First-principles data

Ru5Au (space group P4/mmm) by PET-OMat-S (machine-learned potential) -> V/N 14.5 Å3/atom
monoclinic Hf₂ZrO (space group Cc) by DFT-PBEsol -> V/N 17.0 Å3/atom
CdSnCu2O4 (space group Pmm2) by DFT-PBEsol (remark: doubtful) -> V/N 14.6 Å3/atom
tetragonal Ir₃Pt₂Al₅ (space group P4/mmm), (001)-plane biaxial strain: +1% by DFT (r2SCAN) -> V/N 13.9 Å3/atom
tetragonal GeSe₂ (space group I4̄2d), (001)-plane biaxial strain: +0.8% by LAK -> V/N 29.5 Å3/atom
Hf2W3Ni (space group C2), at 8 GPa by HSE12s -> V/N 16.4 Å3/atom
tetragonal MgSc₂Fe (space group P4/mmm), (001)-plane biaxial strain: -1% by hybrid DFT (HSE06) -> V/N 19.0 Å3/atom
orthorhombic Nb₁₅Co (space group Cmmm), under uniaxial strain of +1.6% in the [010] direction by DFT (r2SCAN) -> V/N 17.5 Å3/atom
monoclinic Cd₂Si₂PAs₃ (space group C2), 67% unlike-species pairs, P1 ordering by PET-OMat-S (machine-learned potential) -> V/N 24.0 Å3/atom
monoclinic Na₃Mn₂BiO₆ (space group C2/m), external pressure of 10 GPa by CHGNet 0.3.0 (machine-learned potential) -> V/N 11.4 Å3/atom
trigonal Hf₂SnS₄Se₂ (space group P3m1), external pressure of 1 GPa by rev-vdW-DF2 -> V/N 22.7 Å3/atom
triclinic C₁₀H₁₂N₂O₈S₂ (space group P1̄) by PET-OMAD-S+D3(BJ) (machine-learned potential) -> V/N 10.1 Å3/atom; vs observed: volume 10.53 Å³/atom (diffraction)
trigonal SrMnWO₆ (space group P312) by DFT (r2SCAN) -> V/N 13.3 Å3/atom
orthorhombic Co₂Ni₁₂CuAg (space group Cmmm) by DFT-PBEsol -> V/N 10.8 Å3/atom
C8H7BrO2 (space group P-1) by r2SCAN+D3(BJ)-ATM -> V/N 10.5 Å3/atom; vs observed: volume 10.70 Å³/atom (173 K, diffraction)
rhombohedral Ti₃V₃MoCo (space group R3) by DFT (r2SCAN) -> V/N 14.3 Å3/atom
rhombohedral MgSn₃S₄ (space group R3̄m) by DFT (r2SCAN) -> V/N 23.0 Å3/atom
monoclinic SrCaIrGaO₆ (space group Cm) by DFT-PBEsol -> V/N 11.6 Å3/atom
orthorhombic ScAl₃N₄ (space group Amm2), chemically ordered, C2 by DFT-PBEsol -> V/N 11.4 Å3/atom
triclinic CdS₂O₇ (space group P1̄) by DFT-PBEsol -> V/N 15.7 Å3/atom
trigonal ZrTaSTe₃ (space group P3m1), (0001)-plane biaxial strain: -1.5% by r2SCAN+D3(BJ) -> V/N 26.1 Å3/atom
SrCd4Ge3 (space group P4/mmm) by DFT (r2SCAN) (remark: doubtful) -> V/N 23.7 Å3/atom
Pt3Tl2SeS (space group R3m) by MACE-MPA-0 (machine-learned potential) (remark: doubtful: it relaxed to a cell whose proportions differ from the given one's by over 8%) -> V/N 23.6 Å3/atom
tetragonal MgCo₄In₃ (space group P4/mmm) by DFT-PBEsol -> V/N 14.2 Å3/atom